Calculations on Cu2OsBr6 (space group R-3) with r²SCAN+rVV10 yield a largest local moment of 1.00 Bohr magnetons, a magnetic polarization J of 0.00 T and an energy gain of the FM state over the most stable alternative spin configuration of -3 meV per magnetic atom. Calculations on Ba3HfRe2O9 (space group P-3m1) with r2SCAN yield a largest local moment of 1.22 Bohr magnetons and a magnetic polarization J of 0.00 T. Calculations on EuOs3B2 (space group P6/mmm) with r2SCAN yield a largest local moment of 6.57 Bohr magnetons, a magnetic polarization J of 0.84 T, an abs((N_↑ − N_↓)/(N_↑ + N_↓)) at EF of 44 % and an energy gain of the FM state over the most stable alternative spin configuration of 15 meV per magnetic atom. Calculations on GdSc3(BO3)4 (space group R32) with r2SCAN yield a largest local moment of 6.90 Bohr magnetons, a magnetic polarization J of 0.38 T and an energy gain of the FM state over the most stable alternative spin configuration of 0.0 meV per magnetic atom. With r2SCAN, we obtain for MnPtAs (space group F-43m) a largest local moment of 4.02 Bohr magnetons, a magnetic polarization J of 0.89 T, an abs((N_↑ − N_↓)/(N_↑ + N_↓)) at EF of 51 % and an energy gain of the FM state over the most stable alternative spin configuration of 108 meV per magnetic atom. With r²SCAN+rVV10, we obtain for Eu2IBrF2 (space group P21/m) a largest local moment of 6.76 Bohr magnetons, a magnetic polarization J of 1.16 T and an energy gain of the FM state over the most stable alternative spin configuration of 0.0 meV per magnetic atom. With r²SCAN+U, we obtain for sodium nickel fluoride (NaNiF3) (space group Pm-3m) a largest local moment of 1.72 Bohr magnetons, a magnetic polarization J of 0.00 T and an energy gain of the FM state over the most stable alternative spin configuration of -84.3 meV per magnetic atom. Experiment gives NaNiF3 (perovskite, Pnma) an ordered moment of 2.2 μB (for Ni, neutron diffraction). Experiment gives NaNiF3 (phase not stated) a saturation moment per atom of 0.0118 μB (in a saturating field, 77 K, weak ferromagnetic moment of canted antiferromagnet). With PBE, we obtain for Fe2NiP (space group I-4) a largest local moment of 2.26 Bohr magnetons, a magnetic polarization J of 1.10 T, an abs((N_↑ − N_↓)/(N_↑ + N_↓)) at EF of 30 % and an energy gain of the FM state over the most stable alternative spin configuration of 25 meV per magnetic atom. Calculations on Na2Fe2Se3S (space group C2) with r²SCAN+rVV10 yield a largest local moment of 3.41 Bohr magnetons, a magnetic polarization J of 0.00 T and an energy gain of the FM state over the most stable alternative spin configuration of -470 meV per magnetic atom. With r²SCAN+U+rVV10, we obtain for W2HBr5 (space group Amm2) a largest local moment of 1.09 Bohr magnetons, a magnetic polarization J of 0.00 T and an energy gain of the FM state over the most stable alternative spin configuration of -441 meV per magnetic atom. Calculations on Cs3NiO2(O2) (space group P1) with r²SCAN+U (remark: the magnetic order is undecided) yield a largest local moment of 0.75 Bohr magnetons, a magnetic polarization J of 0.06 T and an energy gain of the FM state over the most stable alternative spin configuration of 0.0 meV per magnetic atom. Calculations on Cr2Pt5Al (space group Cmmm) with PBE yield a largest local moment of 3.04 Bohr magnetons, a magnetic polarization J of 0.69 T, an abs((N_↑ − N_↓)/(N_↑ + N_↓)) at EF of 87 % and an energy gain of the FM state over the most stable alternative spin configuration of 52 meV per magnetic atom. With r²SCAN+U, we obtain for nickel manganite (NiMn2O4) (space group Fdd2) a largest local moment of 3.32 Bohr magnetons, a magnetic polarization J of 0.00 T and an energy gain of the FM state over the most stable alternative spin configuration of -58 meV per magnetic atom. Measurements on NiMn2O4 (Fd-3m) find a saturation moment per atom of 0.0943 μB (cation distribution parameter y = 0.80). Calculations on GdAlWO6 (space group P-31c) with r²SCAN+U (remark: the magnetic order is undecided) yield a largest local moment of 6.88 Bohr magnetons, a magnetic polarization J of 0.75 T and an energy gain of the FM state over the most stable alternative spin configuration of 0.0 meV per magnetic atom. With r2SCAN, we obtain for La3Mn4Al4 (space group I4/mmm) a largest local moment of 3.91 Bohr magnetons, a magnetic polarization J of 0.00 T, an abs((N_↑ − N_↓)/(N_↑ + N_↓)) at EF of 0.0 % and an energy gain of the FM state over the most stable alternative spin configuration of -113 meV per magnetic atom. Calculations on Ni2ZrS4 (space group Cmmm) with r2SCAN yield a largest local moment of 1.30 Bohr magnetons, a magnetic polarization J of 0.00 T and an energy gain of the FM state over the most stable alternative spin configuration of -312 meV per magnetic atom. Calculations on U2OsC2 (space group I4/mmm) with r2SCAN yield a largest local moment of 0.90 Bohr magnetons, a magnetic polarization J of 0.00 T, an abs((N_↑ − N_↓)/(N_↑ + N_↓)) at EF of 0.0 % and an energy gain of the FM state over the most stable alternative spin configuration of -19 meV per magnetic atom. Calculations on FeAl3O6 (space group R3) with HSE06 yield a largest local moment of 3.98 Bohr magnetons, a magnetic polarization J of 0.00 T and an energy gain of the FM state over the most stable alternative spin configuration of 0.0 meV per magnetic atom. Calculations on RbLiMn2P2 (space group P4mm) with r²SCAN+rVV10 yield a largest local moment of 3.64 Bohr magnetons, a magnetic polarization J of 0.00 T and an energy gain of the FM state over the most stable alternative spin configuration of -523 meV per magnetic atom. With r²SCAN+U, we obtain for Li2Fe3Mo3O8 (space group C2/m) (remark: the magnetic order is undecided) a largest local moment of 3.44 Bohr magnetons, a magnetic polarization J of 0.00 T and an energy gain of the FM state over the most stable alternative spin configuration of -29 meV per magnetic atom. With r2SCAN, we obtain for CsFe2Se3 (space group Cmcm) a largest local moment of 3.22 Bohr magnetons, a magnetic polarization J of 0.00 T and an energy gain of the FM state over the most stable alternative spin configuration of -448 meV per magnetic atom. Measurements on CsFe2Se3 (Cmcm) find an ordered moment of 1.77 μB (for Fe, 3 K, neutron powder diffraction). Calculations on RbMn4As3 (space group P4/mmm) with r²SCAN+rVV10 yield a largest local moment of 3.94 Bohr magnetons, a magnetic polarization J of 0.00 T and an energy gain of the FM state over the most stable alternative spin configuration of -393 meV per magnetic atom. With r²SCAN+U, we obtain for Mo18O49 (space group P2/m) (remark: the magnetic order is undecided) a largest local moment of 0.76 Bohr magnetons, a magnetic polarization J of 0.06 T and an abs((N_↑ − N_↓)/(N_↑ + N_↓)) at EF of 27 %. Calculations on V5Sb4 (space group I4/m) with r2SCAN yield a largest local moment of 1.86 Bohr magnetons, a magnetic polarization J of 0.36 T and an abs((N_↑ − N_↓)/(N_↑ + N_↓)) at EF of 17 %.